Computed values

Si<sub>3</sub>As<sub>3</sub>N (P6<sub>3</sub>/m), (0001) face, 3.8-Å-thick slab / PBEsol / ionisation energy: 5.79 eV
alpha-CuInSe<sub>2</sub>, (110) face, 4.2-Å-thick slab / PBE+D4 / ionisation energy: 5.24 eV [experiment: CuInSe2 (I-42d): ionisation energy 5.65 eV (single crystal, (011) face, photoelectron spectroscopy)]
orthorhombic tridymite (SiO2) (C2221), (110) surface, 13.2 Å film / PBEsol / ionisation energy: 6.54 eV [experiment: SiO2 (amorphous): ionisation energy 9.4 eV]
Hf<sub>4</sub>PtS<sub>8</sub>Se<sub>2</sub> (Cm), two-dimensional (2D) nanosheet, 2-layer slab / PBE (remark: doubtful) / ionisation energy: 5.95 eV
ZnGa2S4 (R-3m), sheet, 1 layer / HSEsol / ionisation energy: 5.91 eV
Bi2SSeTe (R3m), freestanding sheet, 2 layers / PBE+D3(BJ) (remark: doubtful) / ionisation energy: 5.41 eV
ordered PbS<sub>0.5</sub>Se<sub>0.5</sub> (P4/nmm), (100) face, 6.4-Å-thick slab / HSE06 / ionisation energy: 4.71 eV
ordered Mg<sub>0.5</sub>Hg<sub>0.5</sub>I<sub>2</sub> (P2<sub>1</sub>/m), two-dimensional (2D) nanosheet, 1 layer thick / PBEsol+D3(BJ) / ionisation energy: 6.18 eV